{"compound": "Li2PbSb2O7", "space_group": "I4/mmm", "method": "MACE-MPA-0 (machine-learned potential)", "volume [Å^3/atom]": 12}
{"compound": "CaMnO4Sn", "space_group": "Imma", "system": "uniaxial strain ∥ [100]: +2%", "method": "rigid-ion Morse (force field)", "volume [Å^3/atom]": 14}
{"compound": "CrO3Y", "space_group": "R-3c", "method": "MACE-MPA-0 (machine-learned potential)", "volume [Å^3/atom]": 11}
{"compound": "scheelite-type AgTcO4", "space_group": "I41/a", "system": "at 3 GPa", "method": "r²SCAN", "volume [Å^3/atom]": 13, "experimental value": "AgTcO4 (I41/a) at ambient pressure: volume = 13.84 Å³/atom (100 K, diffraction)"}